Simulation summary

1. delafossite YCuO2 [R-3m], P substituting for O, 1 in 26: r²SCAN lattice parameter a 3.544 Å, unit cell dimension c 17.18 Å, average nearest-neighbor distance at the doped site 2.000 Å, change in cell volume per atom 1.695 %
2. SnGeSi4 [P3m1], Sn-site As (next to 1 Ge and 3 Si), 1 out of 6: r²SCAN lattice parameter a 3.973 Å, unit cell dimension c 19.72 Å, ⟨d⟩ from the doped site to its 4 NNs 2.449 Å, change in cell volume per atom -1.314 %
3. antifluorite Rb2O [Fm-3m]: r²SCAN lattice parameter a 6.748 Å; vs observed: a = 6.74 Å (fluorite, X-ray diffraction)
4. UScS3 [Cmcm], Sc-site Mn, 1 out of 6: GGA-PBEsol lattice parameter a 3.649 Å, unit cell dimension b 11.94 Å, unit cell dimension c 8.901 Å, ⟨d⟩ from the doped site to its 6 NNs 2.489 Å, change in cell volume per atom -1.149 %
5. CaIn2As2O7 [R32]: GGA-PBEsol lattice parameter a 5.394 Å, unit cell dimension c 24.97 Å
6. SrMg6Au4 [P-6m2]: r²SCAN lattice parameter a 7.843 Å, unit cell dimension c 4.353 Å
7. WMo2Al [P4_2/mmc], W-site Mn, 1 out of 8: r²SCAN lattice parameter a 4.926 Å, unit cell dimension c 4.961 Å, ⟨d⟩ from the doped site to its 14 NNs 2.849 Å, change in cell volume per atom -1.068 %
8. rhombohedral LaCuO3, Cu-site Sn, 1 out of 8: r²SCAN lattice parameter a 5.538 Å, unit cell dimension c 13.31 Å, ⟨d⟩ from the doped site to its 6 NNs 2.029 Å, change in cell volume per atom 2.901 %
9. orthorhombic ZnGeN2 [Pna2_1]: r²SCAN lattice parameter a 5.447 Å, unit cell dimension b 6.425 Å, unit cell dimension c 5.188 Å; vs observed: a = 6.44, b = 5.467, c = 5.191 Å (ordered orthorhombic, wurtzite-derived, Pna21 setting, x-ray diffraction, on the paper's own axes)
10. CaCoOS [Cmc2_1]: r²SCAN lattice parameter a 3.740 Å, unit cell dimension b 6.493 Å, unit cell dimension c 10.95 Å
11. α-MoB2 [P6/mmm], Pd substituting for Mo, 4.17% Pd: r²SCAN lattice parameter a 3.034 Å, unit cell dimension c 3.308 Å, ⟨d⟩ from the doped site to its 12 NNs 2.434 Å, change in cell volume per atom 0.623 %
12. Nb3TiC2Sn2 [P3m1]: r²SCAN lattice parameter a 3.248 Å, unit cell dimension c 13.73 Å
13. Ti3Hf2C2N3 [C2]: r²SCAN lattice parameter a 5.383 Å, unit cell dimension b 15.64 Å, unit cell dimension c 3.134 Å
14. Mg5Ag6Pb [C2/m]: r²SCAN (remark: doubtful: the k-mesh, or the interpolation on it, may be too coarse) lattice parameter a 8.388 Å, unit cell dimension b 13.93 Å, unit cell dimension c 4.642 Å
15. Lu3ScO6 [R-3], Sc-site La (site 1 of 2), 1 out of 4: r²SCAN lattice parameter a 9.302 Å, unit cell dimension c 11.16 Å, ⟨d⟩ from the doped site to its 6 NNs 2.331 Å, change in cell volume per atom 3.261 %
16. MoRu4Co3 [Cmm2], Mo-site W, 1 out of 4: r²SCAN lattice parameter a 5.332 Å, unit cell dimension b 8.314 Å, unit cell dimension c 4.605 Å, ⟨d⟩ from the doped site to its 12 NNs 2.635 Å, change in cell volume per atom 0.080 %
17. α-WO3 [P4/nmm], W-site Si, 1 out of 8: r²SCAN lattice parameter a 5.250 Å, unit cell dimension c 3.899 Å, ⟨d⟩ from the doped site to its 5 NNs 1.765 Å, change in cell volume per atom -3.657 %
18. LaIrCoSi2 [I-4m2], Co-site Mn, 1 out of 5: r²SCAN lattice parameter a 4.064 Å, unit cell dimension c 10.28 Å, ⟨d⟩ from the doped site to its 4 NNs 2.336 Å, change in cell volume per atom 0.258 %
19. Sc5As2Se2 [Cmce]: r²SCAN lattice parameter a 13.52 Å, unit cell dimension b 7.216 Å, unit cell dimension c 7.224 Å
20. AlGe27C4 [Cm]: r²SCAN lattice parameter a 12.64 Å, unit cell dimension b 15.08 Å, unit cell dimension c 9.138 Å
21. HfMnAu4 [P4/mmm]: GGA-PBEsol lattice parameter a 3.456 Å, unit cell dimension c 8.607 Å, mass density 16.50 g/cm^3, mean nearest-neighbour (NN) spacing 2.803 Å, shortest interatomic distance 2.750 Å
22. CdSnPAs [P1]: r²SCAN lattice parameter a 6.035 Å, unit cell dimension b 6.043 Å, unit cell dimension c 7.261 Å
23. Sc5In3N8 [P2/m], Sc-site Sn (site 3 of 4), 1 out of 10: r²SCAN lattice parameter a 6.453 Å, unit cell dimension b 3.243 Å, unit cell dimension c 9.107 Å, ⟨d⟩ from the doped site to its 6 NNs 2.238 Å, change in cell volume per atom 0.547 %
24. Ta4CrC4 [I4/m]: r²SCAN lattice parameter a 6.869 Å, unit cell dimension c 4.435 Å, mass density 13.08 g/cm^3, mean nearest-neighbour (NN) spacing 2.099 Å, mean interatomic distance between chromium and its 4 nearest neighbouring atoms 2.115 Å
25. Hf3CrAl2C2 [P3m1]: r²SCAN lattice parameter a 3.201 Å, unit cell dimension c 13.94 Å
26. Mg3HfPd4 [P4/mmm]: r²SCAN lattice parameter a 3.263 Å, unit cell dimension c 12.40 Å
27. Cr2AlC [R-3m], Ga substituting for Al, 1 in 7: GGA-PBEsol lattice parameter a 2.811 Å, unit cell dimension c 19.22 Å, ⟨d⟩ from the doped site to its 12 NNs 2.756 Å, change in cell volume per atom -0.087 %
28. LaPS [Pnma], P-site Si, 12.5% Si-doped: r²SCAN lattice parameter a 5.762 Å, unit cell dimension b 5.648 Å, unit cell dimension c 17.32 Å, ⟨d⟩ from the doped site to its 2 NNs 2.275 Å, change in cell volume per atom 0.537 %
29. B2 VRu [Pm-3m], vanadium-site Rh, 1 out of 16: r²SCAN lattice parameter a 2.993 Å, ⟨d⟩ from the doped site to its 8 NNs 2.746 Å, change in cell volume per atom 0.634 %
30. B-Nb2O5 [C2/c], H substituting for O (next to 3 Nb), 1 in 20: HSE lattice parameter a 12.88 Å, unit cell dimension b 4.901 Å, unit cell dimension c 5.536 Å, ⟨d⟩ from the doped site to its 3 NNs 2.191 Å, change in cell volume per atom 0.833 %
31. In2AsSb [Cm], In-site Ga (site 6 of 8), 1 out of 24: r²SCAN lattice parameter a 7.736 Å, unit cell dimension b 4.467 Å, unit cell dimension c 29.32 Å, ⟨d⟩ from the doped site to its 4 NNs 2.651 Å, change in cell volume per atom -0.859 %
32. Hf2TiMoN2 [Amm2], N-site O (next to 4 Hf, 1 Mo and 1 Ti), 1 out of 8: r²SCAN lattice parameter a 3.151 Å, unit cell dimension b 7.493 Å, unit cell dimension c 6.978 Å, ⟨d⟩ from the doped site to its 6 NNs 2.200 Å, change in cell volume per atom 0.089 %